Calculated properties

1. zinc-blende MnSe (F-43m): DFT-HSE06 calculated bandgap 3.3 eV [experiment: MnSe (F-43m): band gap 3.4 eV (film)]
2. GdHf3Ti7TaO24 (Pm): DFT-r2SCAN cell volume per atom 12 Å³ per atom